With PBEsol, we obtain for La6Al14Sn18Ge2Sb19 in P-3m1 an atomic volume of 31.3 Å3/atom.

Calculations on CuNi$_2$Ba$_2$ in R$\bar{3}$m with r²SCAN yield an atomic volume of 28.6 Å3/atom.

Calculations on V$_4$Ba$_6$SeS$_{15}$ in R3m with r²SCAN yield an atomic volume of 26.5 Å3/atom.

Calculations on ordered In$_{0.8}$Ga$_{0.2}$N in Cmc2$_1$ with r2SCAN+rVV10 yield an atomic volume of 14.5 Å3/atom.

Measurements on TaO2 (I41/a) find a volume of 11.31 Å³/atom (diffraction). With r2SCAN+rVV10, we obtain for TaO$_2$ in C2/m an atomic volume of 11.6 Å3/atom.

Calculations on Bi2GaI4 in P-421m with r2SCAN+rVV10 yield an atomic volume of 37.5 Å3/atom.

Calculations on Ni3CdZn2Al12 in I41/amd with r²SCAN yield an atomic volume of 16.5 Å3/atom.

Calculations on BeGeP$_2$ in Pmc2$_1$ with r²SCAN yield an atomic volume of 17.5 Å3/atom.

With r²SCAN, we obtain for Sc$_2$O$_2$Te in I4/mmm an atomic volume of 16.2 Å3/atom.

With PBEsol, we obtain for NbTiB$_4$ in P6/mmm an atomic volume of 8.7 Å3/atom.

With PBEsol, we obtain for Sc$_4$B$_4$CO in R3m an atomic volume of 10.6 Å3/atom.

Calculations on Sc$_2$BaSi$_2$O$_8$ in R$\bar{3}$ with r²SCAN yield an atomic volume of 13.3 Å3/atom.